Simulation summary

Within MACE-MPA-0 (machine-learned potential), TiWRhGa in Imm2 is found to have a maximum phonon frequency at Γ (simulation cell) of 246.0 cm⁻¹.

Within DFT-PBEsol, Nb4ZnAlN2 in #187 is found to have an elastic stiffness c33 of 284.6 GPa, an elastic stiffness c44 of 125.4 GPa, a Poisson's ratio (Voigt–Reuss–Hill average) of 0.268, a polycrystalline longitudinal elastic wave velocity vl of 6.500 km/s, a polycrystalline transverse sound velocity of 3.660 km/s and an elastic-constant Debye temperature TD of 503.9 K.

Within DFT-r2SCAN, Ca4La3YZn4 in #8 is found to have an average volume per atom of 30.1 A^3/atom.

WPt2Cu in #123 was studied in rev-vdW-DF2, where its lowest ω_opt(Γ) (< 0 if imaginary) equals 98.25 cm⁻¹.

Ti2V3C4 in #12 (P = 12 GPa) was studied in DFT-r2SCAN, where its lowest ω_opt(Γ) (< 0 if imaginary) equals 236.0 cm⁻¹.

Within DFT-r2SCAN, NiAl (nickel monoaluminide) in #198 is found to have a B0 of 170 GPa. When NiAl (Pm-3m) is measured, the bulk modulus is 158 GPa.

Mg3BN3 (magnesium boron nitride) in #123 (P = 5 GPa) was studied in DFT-r2SCAN, where its G_VRH equals 57.27 GPa, its E_VRH equals 152.0 GPa, its elastic stiffness c11 equals 333.3 GPa, its elastic stiffness c12 equals 35.72 GPa and its elastic stiffness c13 equals 64.30 GPa.

Within SevenNet-0 (machine-learned potential), RbHgAlF6 in #149 is found to have a heat of formation of -2.68 eV/atom.

TaMo in C2/m was studied in DFT-HSE06 (remark: doubtful: it includes the strain energy of another functional's geometry), where its heat of formation equals -0.18 eV/atom.

Ga5PAs4 in I-4m2 was studied in DFT-PBEsol, where its heat of formation equals -0.33 eV/atom.

Within HSE12s, Mn2RhB2 in #65 (shear strain of +3% between the [010] and [001] directions) is found to have a calculated bandgap energy of 0.00 eV.

Within mBEEF, PtAl4Si in #123 is found to have an average volume per atom of 17.1 A^3/atom.